Compound; Symmetry; System; Theory; Remark; Result; experiment
CaMg₂Zn₃ intermetallic; P4/mmm; -; HSE; -; density of states within about 0.2 eV of the Fermi energy 0.306 states/eV per atom; -
Er3Sb2Te; P-3m1; -; GGA-PBEsol; -; "density of states within about 0.2 eV of the Fermi energy 3.627 states/eV per atom; spin polarization near the Fermi level -95.51 %; largest on-site spin moment 2.607 μ_B"; -
HfSe₂TaTe₂; P2/m; -; rVV10; -; "density of states within about 0.2 eV of the Fermi energy 0.489 states/eV per atom; isotropic shear modulus μ (Hill approximation) 21.83 GPa; Young's modulus (Voigt–Reuss–Hill average) 54.06 GPa; ν_VRH 0.238"; -
YPt₂Pd intermetallic; P4/mmm; -; r²SCAN; -; "density of states within about 0.2 eV of the Fermi energy 0.667 states/eV per atom; mean Fermi speed 4.092 10⁵ m/s; direction-averaged Drude plasma frequency 4.983 eV; intraband plasma frequency ω_p (E ∥ ab) 5.198 eV; c-axis unscreened plasma energy 4.522 eV; ⟨ρλ⟩ (orientational average) 11.76 10⁻¹⁶ Ω m²"; -
lutetium zinc antimonide Lu₂ZnSb; Amm2; -; HISS+SOC; -; "density of states within about 0.2 eV of the Fermi energy 0.425 states/eV per atom; mean Fermi speed 5.228 10⁵ m/s"; -
LaYRhPd intermetallic; Amm2; keeping the LaYRhNi lattice; HISS; -; "density of states within about 0.2 eV of the Fermi energy 0.507 states/eV per atom; mean Fermi speed 5.156 10⁵ m/s"; -
Heusler AlCo₂Nb; Fm3̄m; -; TM; -; "density of states within about 0.2 eV of the Fermi energy 0.243 states/eV per atom; mean Fermi speed 3.945 10⁵ m/s; spin polarization near the Fermi level 99.57 %; largest on-site spin moment 1.063 μ_B"; ordered moment = 0.67 μB (for Co)
ZnAg; I41/amd; -; WC; -; "density of states within about 0.2 eV of the Fermi energy 0.177 states/eV per atom; mean Fermi speed 12.91 10⁵ m/s"; -
ordered Fe₃Sn₀.₅Si₀.₅; P4/mmm; -; HISS; doubtful: the run may have ended in a false, metastable or unconverged electronic or spin state; "density of states within about 0.2 eV of the Fermi energy 0.303 states/eV per atom; spin polarization near the Fermi level -41.38 %"; -
Ge₆PbSi; I4̄; under biaxial strain of +3% in the (001) plane, other dimensions fixed; GFN1-xTB (tight binding); -; "density of states within about 0.2 eV of the Fermi energy 0.031 states/eV per atom; energy relative to the unstrained structure 19.09 meV atom⁻¹; mean biaxial stress (tension positive) 3.636 GPa"; -
YPt₅Al₂ intermetallic; I4/mmm; -; r²SCAN; -; "density of states within about 0.2 eV of the Fermi energy 0.206 states/eV per atom; isotropic shear modulus μ (Hill approximation) 73.68 GPa; Young's modulus (Voigt–Reuss–Hill average) 195.7 GPa; C11 273.1 GPa; C12 150.8 GPa; C13 150.7 GPa"; -
Pd₄Zn₂InSn intermetallic; P4/mmm; -; GGA-PBEsol; -; density of states within about 0.2 eV of the Fermi energy 0.355 states/eV per atom; -
NiTeSe; Pmn21; -; DFT-LDA; -; density of states within about 0.2 eV of the Fermi energy 0.533 states/eV per atom; -
barium iron oxide BaFeO₃; Pm3̄m; biaxial ε_∥ = -1.5%, (001) plane; BEEF-vdW; -; "density of states within about 0.2 eV of the Fermi energy 0.242 states/eV per atom; spin polarization near the Fermi level -15.95 %; largest on-site spin moment 2.929 μ_B; energy relative to the unstrained structure 4.260 meV atom⁻¹; mean biaxial stress (tension positive) -3.650 GPa"; -
PdGa₂ intermetallic; Fm3̄m; -; r2SCAN-L; -; "density of states within about 0.2 eV of the Fermi energy 0.387 states/eV per atom; mean Fermi speed 10.45 10⁵ m/s"; -
C15 Laves phase BaPd2; Fd-3m; -; OFR2; -; density of states within about 0.2 eV of the Fermi energy 0.262 states/eV per atom; -
BaGeRhSi₂; I4mm; -; AM05; -; density of states within about 0.2 eV of the Fermi energy 0.389 states/eV per atom; -
AlYPd₂ intermetallic; P4/mmm; -; HSE; doubtful; "density of states within about 0.2 eV of the Fermi energy 0.369 states/eV per atom; mean Fermi speed 7.118 10⁵ m/s"; -
Cu₂GeHgS₂Te₂; Fmm2; biaxial ε_∥ = -1.6%, (010) plane; r2SCAN+SOC; -; "density of states within about 0.2 eV of the Fermi energy 0.041 states/eV per atom; energy relative to the unstrained structure 4.304 meV atom⁻¹; mean biaxial stress (tension positive) -1.824 GPa"; -
CHf₃N₃Ta; Pm3̄m; keeping the Hf₃ZrCN₃ lattice; SOGGA; -; density of states within about 0.2 eV of the Fermi energy 0.303 states/eV per atom; -
PbSe₂Te₃Zn₄; C2/m; -; PBEsol+D3(BJ); -; density of states within about 0.2 eV of the Fermi energy 0.176 states/eV per atom; -
zirconium titanium vanadium oxide Zr₂Ti₃VO₂; Imm2; -3.6% uniaxial strain parallel to [010]; HSE12s; -; density of states within about 0.2 eV of the Fermi energy 0.433 states/eV per atom; -
Cr₂PtAu₅ intermetallic; I4/mmm; -; HSE; -; "density of states within about 0.2 eV of the Fermi energy 0.245 states/eV per atom; spin polarization near the Fermi level 42.03 %; largest on-site spin moment 4.136 μ_B"; -
MgTi2Zn; P4mm; -; WC; -; "density of states within about 0.2 eV of the Fermi energy 0.952 states/eV per atom; mean Fermi speed 2.463 10⁵ m/s"; -